First-principles data

compound & symmetry & theory & result & measured \\
\hline
BeGeN$_2$ & Pna2$_1$ & HSE & calculated least direct gap 5.10 eV; calculated band gap with spin-orbit coupling 5.09 eV; density 4.99 g/cm³; energy above competing phases -150 meV/atom & BeGeN2 (Pmc21): band gap 4.9 eV (powder, diffuse reflectance) \\
Ag$_2$BeSnSe$_4$ & I$\bar{4}$ & HSE & calculated least direct gap 1.43 eV; calculated band gap with spin-orbit coupling 1.37 eV & - \\
CdAl4As2S4 & C222 & HSE & calculated least direct gap 2.55 eV & - \\
Be3(PO4)2 & R3 & HSE & calculated least direct gap 8.16 eV & - \\
CaAlSnN$_3$ & Pmc2$_1$ & HSE & calculated least direct gap 2.60 eV; density 4.49 g/cm³ & - \\
GaSI & Pca2$_1$ & HSE06+D3 & calculated least direct gap 3.26 eV; calculated band gap with spin-orbit coupling 2.95 eV; density 4.35 g/cm³; energy above competing phases -15 meV/atom & GaSI (phase not stated): density 3.74 g/cm³ \\
Ba$_5$Bi$_3$O & I4/mcm & HSE & calculated least direct gap 0.44 eV & - \\
Cs$_3$K$_3$Ge$_4$O & P6$_3$mc & HSE & calculated least direct gap 1.73 eV; density 3.52 g/cm³; energy above competing phases 85 meV/atom & - \\
Sr3AlSb3 & Cmce & HSE & calculated least direct gap 1.03 eV; calculated band gap with spin-orbit coupling 0.83 eV & band gap 0.7 eV \\
CaCdBe(SeO4)F4 & I-4m2 & HSE & calculated least direct gap 6.12 eV & - \\
ScBr2 & P63/mmc & HSE & calculated least direct gap 1.56 eV & - \\
LiAlSnSiN4 & I-4 & HSE & calculated least direct gap 3.80 eV & - \\